First-principles data

Q: What does HSE06 hybrid DFT give for SrAcAlSnO6 [R3]?
A: The volume is 12.3 Å³/atom.

Q: What does r2SCAN meta-GGA give for hexagonal BiCdPt<sub>2</sub> [P-6m2, #187]?
A: The net magnetic moment is 0.00 μB/atom.

Q: What does HSE06 hybrid DFT give for monoclinic Tl<sub>2</sub>Si<sub>2</sub>O<sub>7</sub> [C2/m, #12]?
A: The theoretical band gap is 2.68 eV.

Task: estimate the r2SCAN meta-GGA result for Zr3Co3Sb4 [Fdd2].
Answer: volume 19.0 Å³/atom

In experiments on GeSe0.5S0.5 (alloy, Pnma), the smallest direct gap is 1.38 eV (polarised absorption and photoreflectance).
Q: What does r2SCAN meta-GGA give for rhombohedral ordered GeSe<sub>0.5</sub>S<sub>0.5</sub> [R3m, #160]?
A: The least direct gap in r2SCAN, from whose bands the model starts is 0.48 eV.

Task: estimate the r2SCAN meta-GGA result for rhombohedral Al<sub>2</sub>BaSi<sub>2</sub>O<sub>8</sub> [R-3, #148].
Answer: net magnetic moment 0.00 μB/atom

Task: estimate the r2SCAN meta-GGA result for trigonal Ca<sub>2</sub>N [P-3m1, #164].
Answer: phonon-limited resistivity at 300 K 8.7 μΩ cm

Task: estimate the phonons alone in PBEsol, at 300 K result for hexagonal ReZrSi [P-62m, #189].
Answer: mean free path of electrons at 300 K 9.1 nm

Q: What does r2SCAN meta-GGA give for rhombohedral NH<sub>4</sub>Cl<sub>3</sub> [R3m, #160]?
A: The theoretical band gap is 2.83 eV.

Task: estimate the r2SCAN meta-GGA result for K2Hg5Se6 [P-4m2].
Answer: volume 32.6 Å³/atom

Q: What does r²SCAN+rVV10 give for orthorhombic ordered K<sub>0.5</sub>Na<sub>0.5</sub>Cl [Imma, #74]?
A: The volume is 26.2 Å³/atom.

Task: estimate the r2SCAN meta-GGA result for tetragonal Pb<sub>5</sub>Li<sub>8</sub> [I4/mmm, #139].
Answer: spin polarisation of the current, negative for the minority spin 0.0 %, lowest plasma frequency of any direction 1.56 eV, highest plasma frequency of any direction 7.89 eV, resistivity times mean free path 14.3 10⁻¹⁶ Ω m², resistivity times mean free path, along the best axis 9.9 10⁻¹⁶ Ω m² and resistivity times mean free path, along the worst axis 131.1 10⁻¹⁶ Ω m²